Simulation summary

rhombohedral InBPSb (space group R3m), -1.5% [0001] uniaxial strain, lateral dimensions fixed / PBEsol+D3 / calculated minimum direct band gap: 0.687 eV
monoclinic barium yttrium lutetium oxide Ba4Y3LuO10 (space group Cm), ε_biax = -3% in the (010) plane, all other strains zero / DFT-HSE06 / calculated minimum direct band gap: 4.133 eV
Cd2HgS2Te (space group Imm2) / B1WC / calculated minimum direct band gap: 0.868 eV
monoclinic scandium bismuth oxide ScBiO3 (space group Cc), biaxially strained by +3% in the (100) plane / DFT-HSE06 / calculated minimum direct band gap: 4.110 eV
TiSnPtS6 (space group R3) / rev-vdW-DF2 / calculated minimum direct band gap: 0.806 eV
tetragonal gallium aluminum phosphide GaAl4P5 (space group I-4), ε_biax = +1.6% in the (001) plane, all other strains zero / DFT-HSE06 / calculated minimum direct band gap: 2.923 eV
Ba3SnS4 (space group Pmm2), at 6 GPa / DFT-HSE06 / calculated minimum direct band gap: 1.716 eV
tetragonal CdGeN2 (space group I-42d) / r²SCAN+D3(BJ) / calculated minimum direct band gap: 1.221 eV
C40 CrSi2 (space group P6222), -1.5% biaxial strain in the (0001) plane / DFT-HSE06 / calculated minimum direct band gap: 1.706 eV; vs measured: unstrained CrSi2 (P6222): smallest direct gap 0.67 eV (optical absorption)
SnZn4Se5 (space group Imm2), +1% biaxial strain in the (001) plane, other dimensions held / DD-RSH-CAM / calculated minimum direct band gap: 1.994 eV
monoclinic barium bismuth niobium oxide Ba2BiNbO6 (space group C2/m) / DFT-HSE06 / calculated minimum direct band gap: 3.190 eV; vs measured: Ba2BiNbO6 (double perovskite, R-3): smallest direct gap 3.24 eV (film, UV-vis transmission and reflection)
cubic intermetallic LiScAuAl (space group F-43m) / WC / calculated minimum direct band gap: 1.159 eV
rhombohedral magnesium zinc selenide Mg3Zn2Se5 (space group R-3m) / DFT-HSE06 / calculated minimum direct band gap: 1.925 eV
rhombohedral InAl5N4As2 (space group R3), biaxially strained by +2.4% in the (0001) plane / evGW@r²SCAN / calculated minimum direct band gap: 2.665 eV
CuPt-ordered Ga2AsSb (space group R3m), +3% biaxial strain in the (0001) plane / DFT-HSE06 / calculated minimum direct band gap: 0.180 eV; vs measured: unstrained GaAs0.5Sb0.5 (alloy, F-43m): band gap 0.81 eV
monoclinic PbSiO4 (space group P2/c) / DFT-HSE06 / calculated minimum direct band gap: 2.384 eV
rhombohedral PbCdSSe (space group R3m) / SCAN / calculated minimum direct band gap: 1.222 eV
PbMg4Se5 (space group Imm2) / DFT-HSE06 / calculated minimum direct band gap: 2.442 eV
trigonal potassium sodium copper telluride KNaCu2Te2 (space group P-3m1) / HLE17 / calculated minimum direct band gap: 1.532 eV
rhombohedral magnesium aluminum indium oxide Mg2AlIn3O8 (space group R-3m), same cell size and shape as Mg2AlGa3O8 / HISS / calculated minimum direct band gap: 5.891 eV
monoclinic barium manganese hydride Ba2MnH7 (space group Cm) / DFT-HSE06 / calculated minimum direct band gap: 2.885 eV / Voigt–Reuss–Hill shear modulus: 13.94 GPa / E_VRH: 37.55 GPa / Poisson's ratio (Voigt–Reuss–Hill average): 0.347 / polycrystalline P-wave velocity: 3.728 km s⁻¹ / shear sound speed (polycrystalline): 1.805 km s⁻¹
dehydroxylated pyrophyllite (Al2Si4O11), uniaxially strained by -1.5% along [010] / r²SCAN+D3(BJ) / calculated minimum direct band gap: 4.966 eV
InAlTe2 (space group Cc) / DFT (LDA) (remark: doubtful: the gap is so narrow that the bands may be crossed or inverted) / calculated minimum direct band gap: 0.018 eV
Al6P3As2Sb (space group P3m1), on the lattice of Ga6P3As2Sb / LAK / calculated minimum direct band gap: 1.130 eV